Computed values

CoPdSi2 (No. 4); DFT-PBEsol; atomic volume: 12 A^3/atom
InGaAlAs3 (No. 44); DFT-PBE; atomic volume: 26 A^3/atom
hexagonal close-packed Cs; PBE+D4; atomic volume: 119 A^3/atom [experiment: Cs (Im-3m): volume = 110.45 Å³/atom (5 K, diffraction)]
ordered Mg1.5Zn1.5Al2N4 (No. 5); DFT-r2SCAN; atomic volume: 11 A^3/atom
CoNiSi (No. 216); DFT (LDA); atomic volume: 12 A^3/atom
MoN (F-43m); DFT (LDA); atomic volume: 12 A^3/atom [experiment: MoN (P63mc): volume = 10.01 Å³/atom (diffraction)]
SrTiO3 (P63/mmc); DFT-PBE; atomic volume: 13 A^3/atom [experiment: SrTiO3 (Pm-3m): volume = 11.91 Å³/atom (diffraction)]
TiTaCV (R3m); DFT-PBE; atomic volume: 14 A^3/atom
CdAg (No. 221); DFT-PBEsol (remark: doubtful); atomic volume: 18 A^3/atom [experiment: volume = 18.46 Å³/atom (diffraction)]
Zn2As2O7 (C2/m), -2.4% biaxial strain in the (010) plane; DFT-PBE; atomic volume: 12 A^3/atom [experiment: unstrained Zn2As2O7 (C2/c): volume = 12.13 Å³/atom (240 K, diffraction)]
CoAu2Cu3 (No. 10), +0.5% isotropic strain within the (001) plane; DFT-PBE; atomic volume: 14 A^3/atom
Pt3NiGeSi3 (No. 6), under uniaxial strain of -1% in the [100] direction; MACE-MPA-0 (machine-learned potential); atomic volume: 15 A^3/atom
Mg2ScGa3O8 (Cm), +0.75% biaxial strain in the (001) plane; DFT-PBE; atomic volume: 11 A^3/atom
Ba2CaNb3O9 (No. 65), under uniaxial strain of +1% in the [100] direction; DFT-PBEsol; atomic volume: 13 A^3/atom
In3Ga3AlSb7 (No. 160), under uniaxial strain of -1% in the [0001] direction; CHGNet 0.3.0 (machine-learned potential); atomic volume: 33 A^3/atom
ordered Zr0.5Ti0.5 (No. 221), P = 10 GPa; PET-OMat-S (machine-learned potential); atomic volume: 18 A^3/atom
AlBN2 (No. 160); PET-OMat-S (machine-learned potential); atomic volume: 8 A^3/atom
Mg2ZnPb2 (No. 13); DFT-PBEsol; atomic volume: 25 A^3/atom
Ba2SrSn3O9 (No. 123); SevenNet-l3i5 (machine-learned potential); atomic volume: 14 A^3/atom
Cu2InGaSe4 (I-4), -2% biaxial strain in the (001) plane; DFT-PBE; atomic volume: 24 A^3/atom
LiNb2AgO6 (No. 155), under uniaxial strain of +1% in the [0001] direction; DFT-PBEsol; atomic volume: 11 A^3/atom
MgZnO2 (P3m1), -2.4% biaxial strain in the (0001) plane; rigid-ion Morse (force field); atomic volume: 12 A^3/atom
TlAl2P3 (No. 119); DFT-PBE; atomic volume: 23 A^3/atom
Pd (Im-3m); MACE-MPA-0 (machine-learned potential); atomic volume: 16 A^3/atom [experiment: Pd (Fm-3m): volume = 14.71 Å³/atom (diffraction)]
Ti3Ta5C4 (No. 156); DFT-PBEsol; atomic volume: 13 A^3/atom
Mn2FeCo3Ni6 (No. 25), +0.8% isotropic strain within the (001) plane; DFT-PBE; atomic volume: 11 A^3/atom
PtNiCo2 (C2/m); EAM (force field); atomic volume: 12 A^3/atom
ordered PbZr0.5Ti0.5O3 (No. 25), +4.5% isotropic strain within the (001) plane; SevenNet-0 (machine-learned potential); atomic volume: 15 A^3/atom
Zr3CN (No. 161), +3.6% isotropic strain within the (0001) plane; PET-OMat-S (machine-learned potential); atomic volume: 16 A^3/atom
RhPt (No. 187), P = 8 GPa; SevenNet-0 (machine-learned potential); atomic volume: 15 A^3/atom
Zr7NbC4 (No. 160); SevenNet-l3i5 (machine-learned potential); atomic volume: 18 A^3/atom
Hf2WTi2N5 (Imm2); DFT-r2SCAN; atomic volume: 10 A^3/atom